First-principles data

When InAs (F-43m) is measured, the highest zone-centre phonon is 221.8 cm⁻¹ (polycrystal, 295 K, micro-Raman).
Q: What does GFN1-xTB (tight binding) give for B1 InAs (remark: without LO-TO splitting)?
A: The top zone-centre optical mode is 208 cm⁻¹.

Q: What does r2SCAN give for SbNO (I212121)?
A: The compression modulus is 24 GPa.

Q: What does HSE06 give for Ti2GaN (#160) (remark: without LO-TO splitting)?
A: The top zone-centre optical mode is 612 cm⁻¹.

Q: What does HSE06 give for CsScC2S6 (#148) (on the lattice of CsAlC2S6)?
A: The calculated Eg is 2.0 eV.

Measurements on ZnCN2 (I-42d) find a volume of 13.16 Å³/atom (293 K, diffraction).
Task: estimate the PBEsol result for ZnCN2 (#166).
Answer: atomic volume 10 Å3/atom

Experimentally, unstrained Sb2S3 (Pnma) has a volume of 24.30 Å³/atom (diffraction).
Task: estimate the PET-OMat-S+D3(BJ) (machine-learned potential) result for stibnite Sb2S3 (#62) (+1.5% biaxial strain in the (001) plane).
Answer: atomic volume 24 Å3/atom

Q: What does r²SCAN+rVV10 give for Pb2STe (#166) (at 2 GPa)?
A: The atomic volume is 29 Å3/atom.

Task: estimate the LDA result for Cu3CeBi2 (P-3m1).
Answer: mean density of states in a window of roughly ±0.2 eV centred on EF 1.604 states/eV per atom, spin polarization near the Fermi level 86.72 % and maximum local spin moment 0.808 μB

Task: estimate the PBEsol result for SrZrAg2Zn2 (P-3m1) (remark: doubtful).
Answer: intraband plasma energy for polarisation parallel to the c axis 2.012 eV and ρλ along the c-axis 45.50 10⁻¹⁶ Ω m²

Task: estimate the r2SCAN result for BaEu4Na (P4/mmm).
Answer: E_form 0.0 eV atom⁻¹

Q: What does PET-MAD-S 1.6 (machine-learned potential) give for ScPdGaAl4 (#123)?
A: The compression modulus is 87 GPa.

Q: What does r2SCAN give for Al5As3Sb2 (Imm2) (+2% biaxial strain in the (001) plane)?
A: The maximum first-shell Al–neighbour separation r_max is 2.689 Å and the relative change in the (001) interplanar spacing is -1.953 %.

Q: What does r2SCAN give for Cu2CaGeTe4 (#121)?
A: The calculated direct band gap is 0.920 eV.

Q: What does PET-OMat-S (machine-learned potential) give for Ca2MgPAs (#36) (+2.4% biaxial strain in the (010) plane)?
A: The atomic volume is 26 Å3/atom.

Q: What does rigid-ion Morse (force field) give for Ruddlesden-Popper Sr2TiO4 (+2.4% shear strain between [110] and [001])?
A: The elastic strain energy is 1.210 meV atom⁻¹ and the tangential stress is 1.174 GPa.

Task: estimate the PBEsol result for MgHgS2 (Cm).
Answer: isotropic aggregate VS 1.978 km s⁻¹ and Debye temperature from elastic constants 236.7 K

Task: estimate the evGW0@r²SCAN result for Mg2CdZn3Te6 (P3m1).
Answer: calculated direct band gap 2.482 eV

Q: What does LDA give for half-Heusler TiNiSn?
A: The E_form is -0.6 eV atom⁻¹.

Task: estimate the PBEsol result for BaTl2As2 (R-3m).
Answer: compression modulus 40 GPa

Task: estimate the PBEsol result for Ag2GeTe2S (Cmc21).
Answer: wavenumber of the lowest-lying optical phonon at the Brillouin zone centre (negative if imaginary) 24.61 cm⁻¹

Task: estimate the r²SCAN+SOC result for TiTa2Nb3 (#123).
Answer: E_form 0.0 eV atom⁻¹

Task: estimate the r²SCAN+rVV10 result for AlB3N4 (#8).
Answer: calculated direct band gap 3.626 eV

Task: estimate the LDA result for ZrRhPdAu (Pmmm) (remark: doubtful: it includes the strain energy of another functional's geometry).
Answer: E_form -0.8 eV atom⁻¹

Experiment gives unstrained CuO (C2/c) a volume of 10.13 Å³/atom (diffraction).
Task: estimate the PBEsol result for CuO (#131) (-1.6% uniaxial strain along [100]).
Answer: atomic volume 11 Å3/atom

Experiment gives unstrained Cu2CdSnS4 (I-42m) a = 5.586, c = 10.83 Å (298 K). Experiment gives unstrained Cu2CdSnS4 (tetragonal, I-42m) a density of 4.75 g/cm³.
Q: What does r2SCAN give for černýite (Cu2CdSnS4) (-1.2% uniaxial strain along [001])?
A: The a is 5.608 Å, the c-axis lattice parameter is 10.75 Å, the ρ is 4.777 g/cm³, the ⟨dNN⟩ is 2.355 Å, the minimum first-shell distance around Cu is 2.310 Å and the maximum first-shell Cu–neighbour separation r_max is 2.310 Å.

Task: estimate the LDA result for MgHgSi2Sb4 (#82).
Answer: E_form 0.1 eV atom⁻¹

Task: estimate the r2SCAN result for ScAl4Sb3P2 (P1).
Answer: hole eff. mass (directional harmonic avg.) 0.736 m_e, G_Hill 24.86 GPa, VRH-averaged elastic modulus E 65.84 GPa, maximum zone-centre phonon frequency ω_max of the modelled cell 401.0 cm⁻¹, ΔH_mix relative to ScAl4P5 (I-4) and ScAl4Sb5 (I-4) 40.02 meV atom⁻¹ and Poisson's ratio from the Hill-averaged bulk and shear moduli 0.324

Q: What does HSE06 give for Mg2Cd3S4Te (#160)?
A: The calculated Eg is 1.3 eV.

Q: What does PBEsol give for ScPdSi (#187)?
A: The e-ph resistivity at room temperature (I ∥ ab) is 45.41 μΩ-cm, the ρph(300 K) along c is 52.57 μΩ-cm, the electron-phonon coupling constant λ is 0.807 and the mean free path of electrons at room temperature is 5.784 nm.

Q: What does r2SCAN give for YHfInAl (#99)?
A: The atomic volume is 22 Å3/atom.

Task: estimate the rVV10 result for SiO2 (#72) (at 6 GPa).
Answer: wavenumber of the lowest-lying optical phonon at the Brillouin zone centre (negative if imaginary) 249.1 cm⁻¹

Task: estimate the HISS result for AgAl7 (#65).
Answer: calculated Eg 0.0 eV